First-principles data

Crystal, Symmetry, Functional, Result, experiment
monoclinic BeGa2O4, No. 6, HSE06 hybrid DFT, theoretical E_gap 4.2 eV, -
β-MnGa2S4, -, r2SCAN meta-GGA, largest local moment 4.21 μB; saturation magnetisation μ_0M_s 0.00 T; magnetic energy difference ΔE = E_other − EFM (lowest-energy other order) -7 meV per magnetic atom, -
CsAgF4, C2/m, "a learned potential, on a structure that the potential relaxed and DFT didn't", "MLIP-relaxed volume (no DFT relaxation) 21.36 Å^3/atom; MLIP formation energy (MLIP-relaxed structure, no DFT relaxation) -1.720 eV atom⁻¹; ML-potential decomposition energy (negative if stable, structure relaxed by the potential and not by DFT) 44 meV atom⁻¹", -
hexagonal YAgGe, No. 189, r2SCAN meta-GGA, ΔEf -0.7 eV atom⁻¹, -
tetragonal Hg2GeSe4, No. 82, r²SCAN+rVV10, atomic volume 26 Å^3/atom, "volume = 25.87 Å³/atom (150 K, diffraction)"
orthorhombic LaRe2B2, No. 70, r2SCAN meta-GGA, crystal density 11.21 g cm⁻³; signed distance to the hull of all other phases (positive above) 121 meV atom⁻¹; cohesive energy 6.52 eV atom⁻¹; DOS at the Fermi level 0.65 per eV per atom, -
monoclinic K4PbO3, No. 4, r2SCAN meta-GGA, atomic volume 21 Å^3/atom, K4PbO3 (Pbca): volume = 21.81 Å³/atom (diffraction)
orthorhombic Na4CdS3, No. 44, HSE06 hybrid DFT, ΔEf -1.1 eV atom⁻¹, -
cubic Pa3Ir3Sb4, No. 220, r²SCAN+rVV10, theoretical E_gap 0.5 eV, -
rhombohedral ScAl(OH)6, No. 148, PBE0, theoretical minimum vertical gap between the valence and conduction bands 8.10 eV; crystal density 2.66 g cm⁻³, -
PaNiGa, F-43m, r2SCAN meta-GGA, total magnetic moment per atom 0.0 μB per atom, -
orthorhombic KCuThTe3, No. 63, HSE06 hybrid DFT, theoretical E_gap 1.6 eV, -
orthorhombic Li6Zn5O8, No. 22, r2SCAN meta-GGA, ΔEf -1.7 eV atom⁻¹, -
monoclinic CsHgSbTe3, No. 9, HSE06 hybrid DFT, theoretical minimum vertical gap between the valence and conduction bands 1.07 eV, -
rhombohedral Li6Zn4O7, No. 146, HSE06 hybrid DFT, theoretical E_gap 4.0 eV, -
monoclinic SrRhH7, No. 5, r2SCAN meta-GGA, atomic volume 10 Å^3/atom, -